Computed values

Task: estimate the PET-OMat-S (machine-learned potential) result for RuMn₃Hf₂ in R3̄m.
Answer: wavenumber of the lowest-lying optical phonon at the Brillouin zone centre (negative if imaginary) 107.8 cm⁻¹

Task: estimate the r²SCAN result for Al₂CaP₂ in R3̄m.
Answer: electron band mass 0.36 m_0

Task: estimate the PET-OMat-S+D3(BJ) (machine-learned potential) result for InScY₂Na₄S₈ in C2/m ((100) biaxial strain, ε = +1%).
Answer: volume 21.3 Å^3/atom

When ZnS (16-layer polytype, P63mc) at ambient pressure is measured, the volume is 19.78 Å³/atom (diffraction).
Q: What does GGA-PBEsol give for ZnS in P3m1 (at a pressure of 2 GPa)?
A: The volume is 18.8 Å^3/atom.

Task: estimate the GGA-PBEsol result for CdTe (+4.5% shear deformation between [001] and [110]).
Answer: strain energy Es 4.287 meV/atom and shearing stress 0.891 GPa

Measurements on CH6BF4N3 (R3m) find an optical gap of 6.42 eV (UV transmission cut-off edge).
Task: estimate the HISS result for CH₆BF₄N₃ in R3m.
Answer: computed bandgap energy 8.28 eV

Q: What does HSE06+D3 give for BiGaS in C2/m ((100) biaxial strain, ε = -0.5%)?
A: The volume is 27.6 Å^3/atom.

Task: estimate the rVV10 result for α-KrF₂ (at a pressure of 2 GPa).
Answer: volume 16.6 Å^3/atom

Task: estimate the GGA-PBEsol result for AgCu in Pmma (lattice fixed to that of AgAu) (remark: doubtful).
Answer: average vF 9.714 10⁵ m/s

Task: estimate the r²SCAN result for Pd₃Fe₅Cr₂ in P2/m (remark: doubtful).
Answer: a-axis lattice constant 4.598 Å, b-axis length 2.695 Å, c 10.92 Å, D_calc 8.706 g/cm3, mean NN distance 2.595 Å and β (conventional cell) 98.06 degrees

Task: estimate the r2SCAN+D3(BJ) result for Sn₂NbS₃Te₂Se in Cm.
Answer: electronic density of states near the Fermi level (within about 0.2 eV) 0.331 states/eV per atom

Task: estimate the r²SCAN result for Ti₂Zr₃Si₃ in Cmcm (+1% biaxial strain in (100), no Poisson relaxation).
Answer: electronic density of states near the Fermi level (within about 0.4 eV) 0.813 states/eV per atom

Task: estimate the r²SCAN result for YCo2P2 in P4/nmm (on the lattice of YRh2P2).
Answer: total magnetic moment per atom 0.20 μB/atom

Q: What does HSE give for ordered Cd₀.₇₅Zn₀.₂₅ in Fm3̄m (remark: doubtful: it includes the strain energy of another functional's geometry)?
A: The formation energy is 0.14 eV per atom.

Task: estimate the vdW-DF-C09 result for AuPd in Imma (remark: doubtful: it includes the strain energy of another functional's geometry).
Answer: formation energy -0.04 eV per atom

Q: What does r²SCAN give for Ga₂PbIr₂ in P6₃/mmc?
A: The D_calc is 13.03 g/cm3, the mean NN distance is 2.574 Å, the a-axis lattice constant is 3.981 Å, the c is 13.57 Å and the mean distance between the iridium site and the 8 closest atoms is 2.717 Å.